Within r2SCAN+D3(BJ), ZnAsS₃ (#12) (under biaxial strain of +0.5% in the (001) plane) is found to have a cell volume per atom of 20.8 Å3/atom.

CaCl₄ (#2) was studied in r2SCAN, where its cell volume per atom equals 26.6 Å3/atom.

HfLi₂CaSrSe₅ (#8) was studied in MACE-MPA-0+D3(BJ) (machine-learned potential), where its cell volume per atom equals 22.6 Å3/atom.

stannite-type CoCu₂GeSe₄ was studied in SevenNet-l3i5 (machine-learned potential), where its cell volume per atom equals 21.8 Å3/atom.

Within HSE12s, Ca4Al6O13 (I-43m) is found to have a cell volume per atom of 14.6 Å3/atom. As measured, it has a volume of 15.12 Å³/atom (diffraction).

Hf₅BN₄ (#87) was studied in AM05, where its cell volume per atom equals 11.7 Å3/atom.

SnCaAg₂Cl₆ (#146) was studied in HSE06, where its cell volume per atom equals 27.2 Å3/atom.

Zr3Ga (Pm-3n) was studied in r2SCAN, where its cell volume per atom equals 20.8 Å3/atom.

AlNiCoTi (#47) was studied in PET-OMat-S (machine-learned potential), where its cell volume per atom equals 12.6 Å3/atom.

Within GFN1-xTB (tight binding), GeSiC (#156) (P = 3 GPa) is found to have a cell volume per atom of 15.0 Å3/atom.

Within r2SCAN, CaSrO₄ (#5) (under biaxial strain of -3% in the (001) plane) is found to have a cell volume per atom of 13.5 Å3/atom.

Within PBEsol, HfMoSi (Fmmm) is found to have a cell volume per atom of 15.9 Å3/atom.

Cu₂Ba₂O₃ (#12) was studied in MACE-MPA-0+D3(BJ) (machine-learned potential), where its cell volume per atom equals 21.2 Å3/atom.

Within r2SCAN, PdCs₂H₆ (#225) (P = 3 GPa) is found to have a cell volume per atom of 17.3 Å3/atom.

tin(IV) hydride (#15) (P = 1 GPa) was studied in PET-OMat-S+D3(BJ) (machine-learned potential), where its cell volume per atom equals 12.5 Å3/atom.

Within HSE06, Ti2PtAl3 (P3m1) is found to have a cell volume per atom of 16.2 Å3/atom.